Calculated properties

crystal  space group  system  functional  remark  result  measured
Ta2WCN2  P1  neutral W vacancy, 36-atom cell  LDA  -  density of states within about 0.4 eV of the Fermi energy 0.237 states/eV per atom  -
Pd3Ag  P63/mmc  (0001) surface, 4.6 Å film  SOGGA  -  surface energy per unit area 1.55 J/m²  -
tetragonal Ir2NbTiY  I-4m2  -  PET-OMAD-S (machine-learned potential)  -  V/N 19.4 Å³ per atom  -
monoclinic Ge4Se3Te  P2_1/m  freestanding sheet, 2-layer  LDA  -  cleavage energy Ecl 0.41 J/m²  -
Pd2NiSn4  R-3m  (10-11) surface, 10.8 Å film  HSE06  doubtful: it includes the strain energy of another functional's geometry  surface energy per unit area 0.82 J/m²  -
triclinic GeP3SbSiZn2  P1  -  PET-OMat-S (machine-learned potential)  -  V/N 21.9 Å³ per atom  -
monoclinic InS4Sc6  P2_1/m  neutral Sc vacancy (VSc) (3-fold site), 44-atom supercell, elemental reference states  HSE06  doubtful: it includes the strain energy of another functional's geometry  formation energy E_f 1.65 eV  -
cubic AgScZn2(110) surface  F-43m  film thickness 11.3 Å  LDA  doubtful  density of states within about 0.2 eV of the Fermi energy 0.574 states/eV per atom  -
hexagonal Ir3Ni  P-6m2  neutral Ni-on-Ir antisite defect (NiIr) (next to 9 Ir and 3 Ni), 36 atoms/cell  r²SCAN  -  average nearest-neighbor outward relaxation at the defect site -0.015 Å; maximum displacement of a host atom from its unrelaxed position 0.031 Å  -
monoclinic CsO4Rb3Rh  Cm  -  r²SCAN  -  maximum local spin moment 1.634 μB; median of the energy distribution of optical transitions 5.965 eV; mixing energy relative to Cs4RhO4 and Rb4RhO4 in the C2/m structure 5.780 meV per atom  -
tetragonal Hf2MgZr  P4mm  -  PBEsol  without LO-TO splitting  ω_max(Γ) 225 cm^-1  -
triclinic SZr3  P1  neutral Zr vacancy (VZr) (13-fold site), 32 atoms/cell  PBEsol  -  density of states within about 0.4 eV of the Fermi energy 0.841 states/eV per atom  -
Na2BaSiSe4  I-42m  neutral Se-on-Na antisite, 32-atom cell  r²SCAN  -  total spin magnetic moment of the cell 1 μB; maximum local spin moment 0.521 μB  -
hcp Ag(10-11) surface  P6_3/mmc  film thickness 8.8 Å  EAM (force field)  -  surface energy per unit area 0.67 J/m²  Ag (Fm-3m): mean surface energy = 1.14 J/m² (crystal-vapor)
hexagonal Al3CuHf3Ir2(10-10) surface  P-62m  film thickness 6.2 Å  PBEsol  -  surface energy per unit area 2.38 J/m²  -
hexagonal CuGeSr  P6_3/mmc  -  r2SCAN+SOC  doubtful: it includes the strain energy of another functional's geometry  formation enthalpy -0.47 eV/atom  -
HfTi2AlN  Cmcm  -  PBEsol  -  V/N 14.5 Å³ per atom  -
rhombohedral C4Hf2TaV(11-20) surface  R-3m  film thickness 6.3 Å  HLE17  -  density of states within about 0.2 eV of the Fermi energy 0.413 states/eV per atom  -
orthorhombic MgO3V  Cmcm  -  PBEsol  -  ΘD (elastic) 478.4 K  -
monoclinic S10Sn3V2  C2/m  -  rVV10  -  calculated E_gap 0.00 eV  -
Ru3Rh  P-6m2  -  HSE06  -  formation enthalpy 0.01 eV/atom  -
delafossite O2PdRh  -  -  r²SCAN  -  a-axis lattice constant 3.036 Å; cell parameter along the c axis 18.09 Å; density 8.325 g/cm3; average nearest-neighbour interatomic distance 2.005 Å; minimum distance between any two atoms 1.998 Å  a = 3.021, c = 18.083 Å (powder X-ray diffraction)
monoclinic GaIn3Se3Te  Pm  freestanding sheet, 1 monolayer  MVS  doubtful  hole effective mass (harmonic mean over directions) 5.491 m0  -
cubic Mo2Os2TaV3  Pn-3m  -  PBEsol  -  V/N 14.3 Å³ per atom  -
tetragonal Al5NiPt2Ru2  P4/mmm  -  r²SCAN  -  formation enthalpy -0.87 eV/atom  -
SrTeO4  I41/a  neutral O vacancy, 24-atom cell, from the pure elements  TM  doubtful: it includes the strain energy of another functional's geometry  formation energy E_f 1.37 eV  -
hexagonal N2PSnZr4  P-6m2  neutral Sn vacancy (VSn), 32 atoms/cell  r²SCAN  -  density of states within about 0.4 eV of the Fermi energy 0.385 states/eV per atom  -
MgBe2Hg9S6Te6  Cm  -  HSE06  -  mixing energy relative to BeHg3S2Te2 and MgHg3S2Te2 in the R3m structure -6.220 meV per atom  -
Ta3NbP4  Imm2  -  HSE06  doubtful: it includes the strain energy of another functional's geometry  formation enthalpy -1.12 eV/atom  -
PdZrWSe6  -  neutral Se vacancy (site 2 of 6) in a sheet, 27-atom cell, from the pure elements  r²SCAN  -  formation energy E_f 1.28 eV  -
orthorhombic AuNi5Sn2  Ama2  -  HSE06  -  density of states within about 0.4 eV of the Fermi energy 0.374 states/eV per atom  -
trigonal Ca3SrZn8  P3m1  neutral Zn vacancy (VZn) (site 4 of 4), 36-atom supercell, elemental reference states  r²SCAN  -  formation energy E_f 0.98 eV  -